{"formula": "CaGaAlS4", "sg": "C2/c", "xc": "r²SCAN", "lattice constant a [Å]": 7.548, "lattice constant b [Å]": 11.31, "lattice constant c [Å]": 7.468}
{"formula": "In2Al5P2As5", "sg": "R3m", "xc": "r²SCAN", "lattice constant a [Å]": 4.059, "lattice constant c [Å]": 69.73}
{"formula": "ZrSn3S5Te3", "sg": "P3m1", "case": "point defect Br_{S} (site 1 of 5), 1 in 15", "xc": "r2SCAN+D3(BJ)", "lattice constant a [Å]": 3.836, "lattice constant c [Å]": 25.17, "mean distance from the doped site to its 3 nearest neighbours [Å]": 2.924, "change in volume per atom [%]": 1.599}
{"formula": "CuC2N3", "sg": "Cmcm", "case": "Ir substituting for Cu, 16.7% Ir", "xc": "r2SCAN+D3(BJ)", "lattice constant a [Å]": 3.349, "lattice constant b [Å]": 5.719, "lattice constant c [Å]": 15.98, "mean distance from the doped site to its 2 nearest neighbours [Å]": 1.908, "change in volume per atom [%]": -0.803}
{"formula": "body-centered cubic vanadium", "case": "point defect Co_{V}, 12.5% Co", "xc": "r²SCAN", "lattice constant a [Å]": 2.938, "mean distance from the doped site to its 8 nearest neighbours [Å]": 2.544, "change in volume per atom [%]": -4.348}
{"formula": "Mg5GaSn", "sg": "P4/mmm", "case": "Al substituting for Ga, 1 in 8", "xc": "r²SCAN", "lattice constant a [Å]": 4.652, "lattice constant c [Å]": 7.159, "mean distance from the doped site to its 8 nearest neighbours [Å]": 2.814, "change in volume per atom [%]": 0.464}
{"formula": "eulytine (bismuth orthosilicate)", "case": "point defect Sc_{Bi}, 1 in 8", "xc": "HSE06", "lattice constant a [Å]": 10.28, "mean distance from the doped site to its 3 nearest neighbours [Å]": 1.990, "change in volume per atom [%]": -2.227}
{"formula": "cobalt dioxide", "case": "point defect Pd_{Co} in a sheet, 1 in 12", "xc": "r²SCAN", "lattice constant a [Å]": 2.815, "height between the outermost atoms [Å]": 1.887, "mean distance from the doped site to its 6 nearest neighbours [Å]": 1.975, "change in area per atom [%]": 2.822}
{"formula": "HfZr3O8", "sg": "C222", "xc": "r²SCAN", "lattice constant a [Å]": 5.665, "lattice constant b [Å]": 10.65, "lattice constant c [Å]": 5.665, "density [g/cm³]": 5.637, "mean distance to the nearest neighbour [Å]": 2.065, "mean distance from Hf to its 6 nearest neighbours [Å]": 2.078}
{"formula": "CsVS3", "sg": "P-1", "case": "point defect Ba_{Cs}, 16.7% Ba", "xc": "PBEsol", "lattice constant a [Å]": 5.800, "lattice constant b [Å]": 7.165, "lattice constant c [Å]": 7.442, "mean distance from the doped site to its 8 nearest neighbours [Å]": 3.308, "change in volume per atom [%]": -2.750}
{"formula": "MgAlGaTe4", "sg": "C2", "xc": "HSE06", "lattice constant a [Å]": 8.796, "lattice constant b [Å]": 11.84, "lattice constant c [Å]": 6.221, "density [g/cm³]": 4.580, "mean distance to the nearest neighbour [Å]": 2.655, "mean distance from Ga to its 4 nearest neighbours [Å]": 2.641}
{"formula": "TaMo8", "sg": "I4/mmm", "xc": "r²SCAN", "lattice constant a [Å]": 9.495, "lattice constant c [Å]": 3.168, "density [g/cm³]": 11.03, "mean distance to the nearest neighbour [Å]": 2.717, "shortest distance between two atoms [Å]": 2.691}
{"formula": "9M-barium iridate", "xc": "r²SCAN", "lattice constant a [Å]": 10.03, "lattice constant b [Å]": 5.759, "lattice constant c [Å]": 15.15, "β of the conventional cell [°]": 104.1, "experimental value": "a = 10.018, b = 5.752, c = 15.187 Å (single crystal, 295 K, single-crystal XRD, on the paper's own axes)"}
{"formula": "MgPt5Pd2", "sg": "I4/mmm", "xc": "r²SCAN", "lattice constant a [Å]": 3.910, "lattice constant c [Å]": 15.81, "density [g/cm³]": 16.66, "mean distance to the nearest neighbour [Å]": 2.758, "shortest distance between two atoms [Å]": 2.758}
{"formula": "CoSi4", "sg": "P3_121", "case": "point defect Ir_{Co}, 1 in 6", "xc": "r²SCAN", "lattice constant a [Å]": 5.769, "lattice constant c [Å]": 7.284, "mean distance from the doped site to its 8 nearest neighbours [Å]": 2.437, "change in volume per atom [%]": 2.252}
{"formula": "zirconium molybdate", "sg": "C2/m", "xc": "r2SCAN+rVV10", "lattice constant a [Å]": 9.712, "lattice constant b [Å]": 6.024, "lattice constant c [Å]": 5.382}
{"formula": "Zr2Br3Cl3", "sg": "P-62m", "case": "point defect I_{Cl}, 1 in 9", "xc": "r2SCAN+D3(BJ)", "remark": "doubtful: the cells may differ in a second way, such as a distortion that only some of them made, so their differences needn't come from the stated change", "lattice constant a [Å]": 6.653, "lattice constant c [Å]": 6.188, "mean distance from the doped site to its 2 nearest neighbours [Å]": 2.856, "change in volume per atom [%]": 2.533}
{"formula": "VPt6Pd", "sg": "P4/mmm", "xc": "r²SCAN", "lattice constant a [Å]": 3.903, "lattice constant c [Å]": 7.810, "density [g/cm³]": 18.54, "mean distance to the nearest neighbour [Å]": 2.716, "mean distance from V to its 12 nearest neighbours [Å]": 2.721}
{"formula": "Lu2TiSiO7", "sg": "Cm", "case": "S substituting for O (site 3 of 5), 1 in 21", "xc": "r²SCAN", "lattice constant a [Å]": 6.916, "lattice constant b [Å]": 8.828, "lattice constant c [Å]": 5.004, "mean distance from the doped site to its 2 nearest neighbours [Å]": 2.228, "change in volume per atom [%]": 1.397}
{"formula": "NbCoSi", "sg": "F-43m", "case": "point defect Fe_{Co}, 1 in 16", "xc": "r²SCAN", "lattice constant a [Å]": 5.603, "mean distance from the doped site to its 8 nearest neighbours [Å]": 2.425, "change in volume per atom [%]": 0.205}
{"formula": "MoReSn2S8", "sg": "P-6m2", "case": "point defect Al_{Sn}, 12.5% Al", "xc": "r2SCAN+D3(BJ)", "lattice constant a [Å]": 3.372, "lattice constant c [Å]": 24.11, "mean distance from the doped site to its 6 nearest neighbours [Å]": 2.440, "change in volume per atom [%]": -1.708}
{"formula": "TiTaW2", "sg": "P-3m1", "xc": "r²SCAN", "lattice constant a [Å]": 4.530, "lattice constant c [Å]": 11.09}
{"formula": "BaZnCr2O8", "sg": "R-3", "xc": "r²SCAN", "lattice constant a [Å]": 5.034, "lattice constant c [Å]": 21.85}
{"formula": "Li2Co3NbO8", "sg": "P6_3mc", "xc": "PBEsol", "lattice constant a [Å]": 5.693, "lattice constant c [Å]": 9.225}